Calculated properties

Boltzmann equation in PET-OMat, on a structure that the potential relaxed and DFT didn't predicts that Mg3VO4 [Pm-3m] (temperature: 300) (remark: without scattering by spins) has a lattice thermal conductivity along b at 300 K by the Boltzmann equation in a learned potential of 26.93 W/(m K) and a lattice thermal conductivity along c at 300 K by the Boltzmann equation in a learned potential of 26.93 W/(m K).
Boltzmann equation in PET-OMat, on a structure that the potential relaxed and DFT didn't predicts that CaFeN [P4_2/mmc] (temperature: 300) (remark: without scattering by electrons or spins; metallic, and in good metals electrons carry most of the heat; the lattice part leaves out scattering by electrons, so may be too high) has a lattice thermal conductivity along b at 300 K by the Boltzmann equation in a learned potential of 13.75 W/(m K) and a lattice thermal conductivity along c at 300 K by the Boltzmann equation in a learned potential of 5.70 W/(m K).
When VO2 (P21/c) is measured, the thermal conductivity is 3.5 W/(m K) (polycrystal, 99% dense, 295 K, laser flash). Boltzmann equation in PET-OMat, on a structure that the potential relaxed and DFT didn't predicts that VO2(M1) (temperature: 300) (remark: without scattering by spins) has a lattice thermal conductivity along b at 300 K by the Boltzmann equation in a learned potential of 12.95 W/(m K) and a lattice thermal conductivity along c at 300 K by the Boltzmann equation in a learned potential of 16.42 W/(m K).
Boltzmann equation in PET-OMat, on a structure that the potential relaxed and DFT didn't predicts that CCTO (CaCu3Ti4O12) (temperature: 300) (remark: without scattering by spins) has a lattice thermal conductivity along b at 300 K by the Boltzmann equation in a learned potential of 3.91 W/(m K) and a lattice thermal conductivity along c at 300 K by the Boltzmann equation in a learned potential of 3.91 W/(m K).
Boltzmann equation in PET-OMat, on a structure that the potential relaxed and DFT didn't gives VF2 [Pmn2_1] (temperature: 300) (remark: without scattering by spins) a lattice thermal conductivity along b at 300 K by the Boltzmann equation in a learned potential of 5.04 W/(m K) and a lattice thermal conductivity along c at 300 K by the Boltzmann equation in a learned potential of 6.10 W/(m K).
Boltzmann equation in PET-OMat, on a structure that the potential relaxed and DFT didn't predicts that PtVO4 [C2/m] (temperature: 300) (remark: without scattering by spins) has a lattice thermal conductivity along b at 300 K by the Boltzmann equation in a learned potential of 66.05 W/(m K) and a lattice thermal conductivity along c at 300 K by the Boltzmann equation in a learned potential of 14.02 W/(m K).